First-principles data

Q: What does DFT (LDA) give for RbZn4As3 [P4/mmm] (biaxially strained by +1.5% in the (001) plane, cell otherwise fixed)?
A: The energy relative to the unstrained cell is 2.938 meV/atom and the mean in-plane stress, positive in tension is 1.642 GPa.

Q: What does DFT (LDA) give for Ga2NAs [P-4m2]?
A: The volume is 16.3 Å³ per atom.

Task: estimate the MACE-MPA-0 (machine-learned potential) result for Rb2TaNbO6 [P4/mmm] (remark: without LO-TO splitting).
Answer: highest zone-center phonon 766 cm⁻¹

Task: estimate the PBE+D3(BJ) result for Al4TeSe2S [P3] (+1% (0001) biaxial strain).
Answer: volume 25.6 Å³ per atom

Q: What does DFT-PBE give for Ta2W2Mo [I4mm] (+3% biaxial strain in the (001) plane, other dimensions held)?
A: The energy relative to the unstrained cell is 50.92 meV/atom and the mean in-plane stress, positive in tension is 15.30 GPa.

Task: estimate the PET-OMat-S (machine-learned potential) result for Y3Sc2InN6 [Cm] (+3% shear, axes [100] and [010]).
Answer: energy relative to the unstrained cell 3.364 meV/atom and shear stress 2.696 GPa

Q: What does DFT-PBEsol give for Co2Ni3Si10 [Immm] (-1.5% uniaxial strain along [100])?
A: The energy relative to the unstrained cell is 1.893 meV/atom and the uniaxial stress, positive in tension is -3.171 GPa.

Q: What does DFT-HSE06 give for Cs2CuInBr6 [I4/mmm]?
A: The calculated band gap is 1.53 eV.

Q: What does DFT-PBEsol give for WMo2N3 [P-6m2]?
A: The volume is 9.9 Å³ per atom.

Task: estimate the DFT-PBEsol result for CoAgSi2 [Pmn21].
Answer: density of states within about 0.2 eV of the Fermi level 0.399 states/eV per atom

Q: What does DFT-PBE give for CaLaAl2O6 [Fm-3m]?
A: The Poisson's ratio (Hill average) is 0.269, the longitudinal speed of sound in a polycrystal is 7.754 km/s, the transverse speed of sound in a polycrystal is 4.356 km/s and the elastic Debye temperature is 652.0 K.

In experiments on Ag (Fm-3m), the shear modulus is 30.3 GPa (fcc), the Young's modulus is 76 GPa (fcc, annealed), the C11 is 124 GPa (single crystal, 300 K), the C12 is 91.5 GPa (single crystal, 293 K, ultrasonic), the C44 is 46.1 GPa (A1, single crystal, 298 K, adiabatic) and the Poisson's ratio is 0.38 (fcc).
Q: What does MACE-MPA-0 (machine-learned potential) give for fcc metallic silver?
A: The shear modulus (Hill average) is 26.23 GPa, the Young's modulus (Hill average) is 71.14 GPa, the elastic constant C11 is 100.3 GPa, the elastic constant C12 is 73.51 GPa, the elastic constant C44 is 40.98 GPa and the Poisson's ratio (Hill average) is 0.356.

Task: estimate the DFT-PBEsol result for CuCo2InO4 [C2/m] (+2% (001) biaxial strain).
Answer: lattice constant a 12.61 Å, lattice constant b 2.900 Å, lattice constant c 4.807 Å, density 6.881 g/cm³, mean distance to the nearest neighbour 1.952 Å and shortest distance from Cu to its first shell of neighbours 2.102 Å

Q: What does PET-OMat-S (machine-learned potential) give for Mn2Pt2SnSb [R3m]?
A: The volume is 20.0 Å³ per atom.

Task: estimate the DFT-PBE result for ordered Hf0.25Zr0.75O2 [Pmmm] (at 9 GPa).
Answer: longest distance from O to its first shell of neighbours 2.185 Å and change in volume -3.403 %

Q: What does DFT (LDA) give for ZnSnO2 [P4mm] (at 2 GPa)?
A: The calculated band gap is 1.08 eV.

Task: estimate the PET-OMat-S (machine-learned potential) result for ScTaPd2Si2 [R3m].
Answer: formation energy -0.56 eV per atom

Task: estimate the MACE-MPA-0+D3(BJ) (machine-learned potential) result for In3GaSe2S2 [R3m] (biaxially strained by +2.4% in the (0001) plane, cell otherwise fixed).
Answer: energy relative to the unstrained cell 9.920 meV/atom and mean in-plane stress, positive in tension 2.298 GPa

Task: estimate the DFT-PBE result for Dy2Mn3Ni [Cmcm].
Answer: lattice constant a 5.312 Å, lattice constant b 8.653 Å and lattice constant c 8.757 Å

Q: What does DFT-PBE give for MgHfTa2O8 [C2] (+1% [001] uniaxial strain)?
A: The lattice constant a is 6.810 Å, the lattice constant b is 10.75 Å, the lattice constant c is 4.992 Å, the density is 8.487 g/cm³, the mean distance to the nearest neighbour is 1.953 Å and the shortest distance from Mg to its first shell of neighbours is 2.101 Å.

Q: What does DFT-r2SCAN give for Mg3Hf2O7 [Cmc21] (biaxially strained by +4.5% in the (001) plane, cell otherwise fixed)?
A: The mean distance to the nearest neighbour is 2.076 Å, the shortest distance from Hf to its first shell of neighbours is 2.072 Å and the longest distance from Hf to its first shell of neighbours is 2.163 Å.

Q: What does GLLB-SC give for ordered Sn0.25Si0.75O2 [Cmmm]?
A: The calculated smallest direct gap is 5.655 eV.

When WSe2 (P63/mmc) is measured, the highest zone-centre phonon is 310 cm⁻¹ (resonant Raman scattering).
Q: What does rev-vdW-DF2 give for 2H-tungsten(IV) selenide (remark: without LO-TO splitting)?
A: The highest zone-center phonon is 300 cm⁻¹.

Task: estimate the HSE06@PBE result for KLi2BN2 [I4/mmm].
Answer: calculated band gap 4.83 eV

Q: What does rigid-ion Morse (force field) give for MgZn5O6 [P3m1]?
A: The volume is 11.7 Å³ per atom.

Q: What does mBJ give for LaBiGa2O6 [P4/mmm] (at 12 GPa) (remark: doubtful)?
A: The electron effective mass is 0.73 electron masses.

Q: What does DFT-PBEsol give for silver mercuric iodide [I-4] (-1.2% (001) biaxial strain)?
A: The strain normal to the (001) plane is 1.558 %.

Q: What does DFT-PBE give for Ba2PbSnO6 [P4/mmm]?
A: The density is 7.493 g/cm³, the mean distance to the nearest neighbour is 2.278 Å, the lattice constant a is 6.021 Å, the lattice constant c is 4.258 Å and the mean distance from the Sn site to its 5 nearest neighbours is 2.085 Å.

Experiment gives NiPS3 (C2/m) a band gap of 1.6 eV (monoclinic, approximate) and an ordered moment of 1.05 μB (monoclinic layered honeycomb, for Ni, quoted from earlier experiment).
Task: estimate the r2SCAN0 result for nickel hexathiohypodiphosphate [C2/m].
Answer: calculated smallest direct gap 4.247 eV and largest spin moment on one atom 1.639 μB

Task: estimate the DFT-PBEsol result for a two-dimensional (2D) nanosheet of HfTiSe2Te2 (+1.2% in-plane uniaxial strain perpendicular to the shortest lattice vector).
Answer: work function 5.04 eV

Task: estimate the rev-vdW-DF2 result for PbO [Cmce].
Answer: electron effective mass 0.28 electron masses

Task: estimate the DFT-PBEsol result for MgCd2ZnS4 [P3m1] (-0.8% [11-20] uniaxial strain).
Answer: lattice constant a 4.008 Å, lattice constant c 26.31 Å, density 4.040 g/cm³, mean distance to the nearest neighbour 2.425 Å, shortest distance from Cd to its first shell of neighbours 2.492 Å and longest distance from Cd to its first shell of neighbours 2.523 Å